| formula | symmetry | case | lab value | theory | remark | result |
|---|---|---|---|---|---|---|
| Nb2MoW | Ama2 | - | - | r²SCAN | - | cell volume per atom 17.1 Å^3/atom |
| ordered Rb0.5Na0.5Mg0.75Zn0.25As | Fmm2, #42 | - | - | PBEsol | doubtful | total (electronic + ionic) dielectric constant 15.4 |
| Rh2O3(II)-type gallium oxide | - | [001] axis strained uniaxially by -1% | unstrained Ga2O3 (β, C2/m): highest zone-centre phonon 772 cm⁻¹ (298 K, Ag(10), highest Raman-active mode) | PBEsol | without LO-TO splitting | highest optical phonon frequency at Γ 720 cm⁻¹ |
| PdNi2AgCu2 | Cmmm | - | - | r²SCAN | - | total magnetic moment per atom 0.20 μB/atom |
| silver diphosphide | P2_1/c, #14 | - | - | GW (G0W0@PBEsol) | - | computed minimum direct band gap 1.087 eV |
| Zn2MgGe3As6 | C2, #5 | - | - | PBEsol | without LO-TO splitting | highest optical phonon frequency at Γ 326 cm⁻¹ |
| NaBa4CuC2O10 | I-42m | at 12 GPa | - | HSE06 | - | computed minimum direct band gap 3.798 eV |
| Pt3In | R-3m | - | Pt3In (Cu3Au type, Pm-3m): band gap 0 eV (a metal, no gap) | HSE06 | - | computed band gap 0.00 eV |
| barium silver selenide (BaAg2Se2) | I4/mmm, #139 | - | - | r²SCAN | - | elastic stiffness coefficient c33 87.24 GPa; elastic stiffness coefficient c44 15.68 GPa; Voigt-Reuss-Hill Poisson ratio ν_VRH 0.327; longitudinal acoustic velocity (polycrystalline average) 3.444 km s⁻¹; transverse elastic wave velocity in the polycrystal 1.746 km s⁻¹; Debye temperature derived from elastic moduli 199.1 K |
| ordered HfS0.5Se1.5 | P-1, #2 | - | HfS0.5Se1.5 (alloy, P-3m1): band gap 1.35 eV (300 K, optical absorption edge) | B3LYP | - | computed band gap 1.60 eV |
| barium vanadium selenide (Ba3VSe5) | I4/mcm, #140 | - | - | MACE-MPA-0+D3(BJ) (machine-learned potential) | - | elastic stiffness coefficient c44 31.70 GPa; Voigt-Reuss-Hill Poisson ratio ν_VRH 0.259; longitudinal acoustic velocity (polycrystalline average) 3.540 km s⁻¹; transverse elastic wave velocity in the polycrystal 2.020 km s⁻¹; Debye temperature derived from elastic moduli 217.3 K |
| ordered Cs1.5Rb0.5NaSb | P3m1, #156 | - | - | PBEsol | doubtful | directional harmonic mean hole mass ⟨1/mh*⟩⁻¹ 0.834 m_e |
| francium potassium bromide (FrK4Br5) | Immm, #71 | [010] axis strained uniaxially by +2.4% | - | r²SCAN | without LO-TO splitting | highest optical phonon frequency at Γ 142 cm⁻¹ |
| half-Heusler TiPtGe | F-43m | +3% biaxial strain in the (110) plane | - | PBEsol | - | computed minimum direct band gap 1.365 eV |
| hexagonal close-packed aluminum | - | [0001] axis strained uniaxially by -0.8% | - | HSE06 | - | wavenumber of the lowest-lying optical phonon at the Brillouin zone centre (negative if imaginary) 146.9 cm⁻¹ |
| cadmium tin sulfide (CdSn3S4) | P4/mmm, #123 | - | - | LDA | without LO-TO splitting | highest optical phonon frequency at Γ 235 cm⁻¹ |
| ordered In0.75Ga0.25As0.75Sb0.25 | Pmm2, #25 | - | - | MACE-MPA-0 (machine-learned potential) | - | ΔHf -0.21 eV atom⁻¹ |
| GaBiTe2 | C2/m | - | - | HISS | - | computed band gap 0.51 eV |
| Zr3Te2S2Se2 | Cm, #8 | - | - | LDA | - | density of states N(E) averaged over approximately EF ± 0.4 eV 0.235 states/eV per atom |
| Mg-Ti-Ir-Ga compound MgTiIrGa | F-43m, #216 | - | - | MACE-MPA-0 (machine-learned potential) | - | cell volume per atom 15.1 Å^3/atom |
| M'-lutetium tantalate | - | - | - | HSE06 | - | computed minimum direct band gap 6.028 eV |
| tin lead silicide (Sn2PbSi5) | P-42m, #111 | - | - | HSE06 | - | wavenumber of the lowest-lying optical phonon at the Brillouin zone centre (negative if imaginary) 61.24 cm⁻¹ |
| ordered ZnIn0.5Ga0.5 | P4/mmm, #123 | - | - | SevenNet-l3i5 (machine-learned potential) | - | elastic stiffness coefficient c11 40.63 GPa; elastic stiffness coefficient c12 54.95 GPa; elastic stiffness coefficient c13 41.73 GPa; elastic stiffness coefficient c33 59.07 GPa; elastic stiffness coefficient c44 -10.94 GPa |
| lithium iron chloride (LiFeCl6) | P-1, #2 | - | - | PBEsol | - | transverse elastic wave velocity in the polycrystal 1.971 km s⁻¹; Debye temperature derived from elastic moduli 241.2 K |
| Sc-Ni-In compound ScNi4In | Cmmm, #65 | - | - | r²SCAN | - | ΔHf -0.25 eV atom⁻¹ |
| zirconium monogermanide | Cmcm, #63 | - | ZrGe (Pnma): band gap 0 eV (metallic, no gap) | LDA | - | computed band gap 0.00 eV |
| CaVO2 | R-3m | - | - | LDA | not the ground state; doubtful | cell volume per atom 10.5 Å^3/atom |
| BaCu2HfS4 | I222 | +2.4% uniaxial strain along [100] | - | PBEsol | - | computed minimum direct band gap 1.330 eV |
| Cu-Al-Bi compound CuAlBi | P6_3mc, #186 | - | - | HSE06 | - | wavenumber of the lowest-lying optical phonon at the Brillouin zone centre (negative if imaginary) 24.58 cm⁻¹ |
| zirconium tin oxide (ZrSn3O8) | Immm, #71 | - | - | PBEsol | - | cell volume per atom 12.4 Å^3/atom |
| nickel indium fluoride (Ni2InF8) | C2/m, #12 | - | - | rVV10 | not the ground state; doubtful | G_VRH 27.94 GPa; Young's modulus (Voigt–Reuss–Hill average) 74.50 GPa; Voigt-Reuss-Hill Poisson ratio ν_VRH 0.333 |
| calcium zinc nitride (Ca2ZnN2) | C2/m, #12 | - | Ca2ZnN2 (I4/mmm): volume 16.26 Å³/atom (diffraction) | PET-OMat-S (machine-learned potential) | - | cell volume per atom 16.7 Å^3/atom |